VCu3Te2Se2 [Cmm2], (1 1 0) face by r2SCAN → ionization potential 4.43 eV
LiAu2Si [Pnma] by r2SCAN → D_calc 10.38 g cm⁻³, decomposition energy ΔE_d (compound minus competing phases) 24 meV atom⁻¹, cohesive energy 3.57 eV atom⁻¹, electronic density of states at the Fermi level N(E_F) 0.22 per eV per atom
Ir2Ru [P-3m1] by r2SCAN → mean formation energy of a set of vacancies 2.23 eV
Al4Fe9La6As [I4/mcm] by r2SCAN → G-modulus 28 GPa, elastic modulus (E) 74 GPa
Ir3Ba4O10 [P2_1/c] by r2SCAN → average volume per atom 15.0 A^3/atom; vs lab value: volume 15.01 Å³/atom (diffraction)
ZnTi6Sb [Pm-3], (1 0 0) face by r2SCAN → surface formation energy 1.69 J/m2
PuFeSi2 [P21/m] by r2SCAN → G-modulus 87 GPa, elastic modulus (E) 210 GPa
VNb8Lu7C16 [P-1], compare: mixture by LDA → volume in the local-density approximation 11.65 A^3/atom, energy of formation ΔE_f (DFT-LDA) -0.597 eV atom⁻¹
InGe2Te3 [Immm], neutral vacant germanium site (VGe), Ge-rich chemical potentials by r2SCAN+rVV10 → defect formation energy -0.50 eV
NbTi8Al7N16 [P-1], (0 1 -3) face by r2SCAN → work function Φ 2.64 eV
Sn2Ni2Nd [P4/nmm], (1 0 2) face, non-spin-polarized by r2SCAN → work function Φ 4.07 eV
NbSrO3 [Pnma], (0 1 0) face by r2SCAN+rVV10 → surface formation energy 1.50 J/m2
ditantalum silicide (Ta2Si) [Fddd] by r2SCAN → mean formation energy of a set of vacancies 2.79 eV
Zr2HfN4 [Pnma] by r2SCAN → E_f -1.73 eV atom⁻¹
Ga2CuEu [Cmcm] by r2SCAN+rVV10 → G-modulus 32 GPa, elastic modulus (E) 83 GPa
A15 PtNb3 by PBEsol → E_f -0.42 eV atom⁻¹
InYTe3 [C2/m] by G0W0@r2SCAN (with r2SCAN's spin-orbit coupling added) → calculated minimum direct band gap (G0W0+SOC) 1.29 eV, calculated difference between the direct and fundamental band gaps (G0W0+SOC) 0.00 eV
CaAl2O4 [P21/c] by r2SCAN → bulk modulus 90 GPa
LaScCu2Si2 [P-3m1], (0001) surface by r2SCAN → work function Φ 2.05 eV
Cu2Hf [P6/mmm] by r2SCAN → bulk modulus 141 GPa
Hg5TeSe4 [I-4m2], (1 1 8) face by r2SCAN → surface formation energy 0.20 J/m2
AgGeSiP3 [Cc], (1 0 1) face by r2SCAN → surface formation energy 0.69 J/m2
BiSn16Cd8Be8P31 [P1] by r2SCANh → net magnetization 0.00 μ_B/atom
X2-YSO [C2/c] by HSE06 → calculated lowest direct bandgap 6.51 eV; vs lab value: optical gap 6.69 eV (8 K)